Calculated properties

With HSE06, we obtain for cubic BaZrO3 a calculated VBM–CBM gap of 4.71 eV. In the lab, it shows a band gap of 5.0 eV (perovskite, powder, optical spectroscopy).
With PBEsol, we obtain for CaMn2As2 in P-3m1 (remark: not the ground state; without LO-TO splitting) a highest phonon wavenumber at q = 0 (without LO–TO splitting) of 285 cm⁻¹.
With LDA, we obtain for KMg2Cd2P3 in R-3m a calculated VBM–CBM gap of 0.62 eV.
With r2SCAN, we obtain for Al3InS6 in Cm (+3% (001) biaxial strain, out-of-plane dimension fixed) a calculated VBM–CBM gap of 2.90 eV.
With HSE06, we obtain for Ba2PdPtH8 in C2/m a mean atomic volume of 14.4 Å3/atom.
With PET-MAD-S 1.6 (machine-learned potential), we obtain for Tl2PbBr2I2 in C2/m a bulk modulus K of 15 GPa.
Calculations on CuAuAg4 in C2/m with HSE06 yield a mean atomic volume of 16.8 Å3/atom.
Calculations on Mg2Be2SSe3 in P3m1 with LDA yield a calculated VBM–CBM gap of 2.71 eV.
With r2SCAN, we obtain for Ba2AgAuO4 in C2/m (+2.25% shear strain between [100] and [001]) a total energy per atom referenced to zero strain of 0.981 meV per atom and a shear stress component of 0.778 GPa.
Calculations on Ga4AlBN6 in R3 (external pressure of 8 GPa) with r2SCAN+D4 yield a calculated min. direct gap of 3.502 eV.
Calculations on RbK4CuSb2 in R-3m with r2SCAN yield a me* of 0.22 mₑ.
With vdW-DF2, we obtain for Ru3CN2 in Amm2 (keeping the Ta3CN2 lattice) a DOS within ~0.2 eV of EF of 0.825 states/eV per atom.
With r2SCAN, we obtain for GaAl4P5 in I-4 (+1.6% biaxial strain in the (001) plane) a calculated VBM–CBM gap of 1.73 eV.
With HSE06, we obtain for TaNb2Au6In3 in Cmmm a calculated VBM–CBM gap of 0.00 eV.
With r2SCAN+SOC, we obtain for HfTiZrSn in P4mm a mean atomic volume of 20.8 Å3/atom.
Calculations on CaYZn2Ga4 in Amm2 (on the lattice of CaYAu2Ga4) with r2SCAN+SOC yield a DOS within ~0.2 eV of EF of 0.325 states/eV per atom.